{"compound": "MgCdSe2", "space_group": "Cm", "method": "r2SCAN", "mean distance from Cd to its 4 nearest neighbours [Å]": 2.655}
{"compound": "Sc6As3TeSe2", "space_group": "#12", "method": "r2SCAN", "lowest optical phonon at the zone centre (negative if imaginary) [cm⁻¹]": 96.52}
{"compound": "KHBr2", "space_group": "#166", "system": "-1.2% uniaxial strain along [1-100]", "method": "PBEsol", "lowest optical phonon at the zone centre (negative if imaginary) [cm⁻¹]": 53.64}
{"compound": "Zn2InNO2", "space_group": "#36", "method": "PBEsol", "remark": "doubtful: the gap is so narrow that the bands may be inverted", "mean electron mass [electron masses]": 0.05}
{"compound": "BiScF6", "space_group": "#148", "method": "DD-r2SCANH+SOC", "calculated smallest direct gap [eV]": 8.363}
{"compound": "Mg4Zn2S4TeSe", "space_group": "#8", "method": "HSE06", "energy of formation [eV per atom]": -1.3}
{"compound": "SrN6", "space_group": "#70", "system": "at 2.5 GPa", "method": "PET-MAD-S 1.6 (machine-learned potential)", "remark": "without LO-TO splitting", "top optical phonon [cm⁻¹]": 2191}
{"compound": "KHF2", "space_group": "#166", "expt.": "KHF2 (I4/mcm): volume = 13.68 Å³/atom (diffraction)", "method": "SevenNet-0 (machine-learned potential)", "volume [Å³ per atom]": 18}